## tetragonal lithium scandium gallium sulfide Li₂ScGaS₄ in No. 82
PBEsol results
static dielectric constant: 8.0

## NaAuBaTeSe in P2, -1.6% uniaxial strain along [010]
PBEsol results
static dielectric constant: 12.3

## rhombohedral Cs₅H₄F in No. 166
r2SCAN results
static dielectric constant: 8.6

## trigonal Mg₂BaP₂O₈ in No. 147
PBEsol results
static dielectric constant: 9.0

## orthorhombic Rb₄HICl₂ in No. 65
PBEsol results
static dielectric constant: 6.3

## monoclinic TaBiBa₂O₆, +2% strain along [001], no Poisson relaxation
PBEsol results
static dielectric constant: 124.0

## rhombohedral ordered Sc₀.₇₅In₀.₁₂₅Al₀.₁₂₅N in No. 160
PBEsol results
remark: doubtful
static dielectric constant: 45.8

## HfSn2SiO8 in I-4m2
PBEsol results
static dielectric constant: 17.9

## Na2TaBiO6 in R3, +0.8% biaxial strain in the (10-10) plane
r2SCAN results
static dielectric constant: 44.2

## LuTaO4 in Cmc21, on the lattice of LaTaO4
PBEsol results
static dielectric constant: 34.4
experiment: unstrained LuTaO4 (M'-type fergusonite, P2/a, P2/c): static permittivity 16.2 (ceramic, 300 K, infrared reflectivity fit)

## monoclinic LaTe₂ (lanthanum ditelluride) in No. 12, +0.75% strain applied along the [100] axis
PBEsol results
remark: doubtful
static dielectric constant: 26.6

## rhombohedral indium lutetium aluminum sulfide In₂LuAlS₆ in No. 146, in the Y₂LuAlS₆ lattice
PBEsol results
static dielectric constant: 21.4

## rhombohedral AlCdAsS in No. 160
PBEsol results
remark: doubtful
static dielectric constant: 10.8

## LaScTa2O8 in C2, -2% biaxial strain in the (100) plane
r2SCAN results
static dielectric constant: 28.5

## orthorhombic rubidium potassium aluminum fluoride RbKAlF₅ in No. 47, applied [010]–[100] shear of +1.5%
PBEsol results
static dielectric constant: 5.9

## orthorhombic Rb₃ClI₂ in No. 71
r2SCAN+D3(BJ)-ATM results
static dielectric constant: 5.9

## Li2Ta2SeS3 in P3m1, +0.75% uniaxial strain along [1-100]
PBEsol results
static dielectric constant: 14.8

## tetragonal cesium copper carbide CsCuC₂ in No. 131, +1.5% strain along [110], no Poisson relaxation
r2SCAN results
static dielectric constant: 6.7

## trigonal LiRbGeF₆ in No. 149
PBEsol results
static dielectric constant: 5.2

## monoclinic Ba₂CaWO₆ (barium calcium tungstate) in No. 12, -1% strain applied along the [001] axis
r2SCAN results
static dielectric constant: 26.2

## orthorhombic lithium magnesium bromide Li₂MgBr₄ in No. 65
r2SCAN results
static dielectric constant: 9.8

## monoclinic Zn₆S₅Te in No. 8
r2SCAN results
static dielectric constant: 9.2

## CuInGeS4 in I-4
r2SCAN results
static dielectric constant: 9.5

## orthorhombic ordered Ba₀.₅Sr₀.₅SbO₂Cl in No. 38
PBEsol results
static dielectric constant: 12.3

## tetragonal cesium rubidium rhenium oxide CsRb₂ReO₄ in No. 82
PBEsol results
static dielectric constant: 9.2

## trigonal MgGeTeO₆ in No. 149
r2SCAN results
static dielectric constant: 9.6

## Cs2SN2 in R-3m
PBEsol results
remark: doubtful
static dielectric constant: 13.8

## rhombohedral rubidium indium bismuth bromide Rb₂InBiBr₆ in No. 146
PBEsol results
remark: doubtful
static dielectric constant: 16.4

## orthorhombic ordered In₀.₂Ga₀.₈P in No. 44
PBEsol results
static dielectric constant: 13.1

## rhombohedral ordered Ba₀.₅Sr₀.₅I₀.₅Cl₁.₅ in No. 160
r2SCAN results
static dielectric constant: 6.8

## scheelite-type calcium molybdate, +1% isotropic strain within the (110) plane
PBEsol results
static dielectric constant: 12.1
experiment: unstrained CaMoO4 (I41/a): static permittivity 9.5 (ceramic, microwave, sintered with Y2O3-Li2O aid at 775 C)

## monoclinic ordered CsAcSe₀.₅S₁.₅ in No. 6, +1.6% strain applied along the [100] axis
r2SCAN results
static dielectric constant: 11.5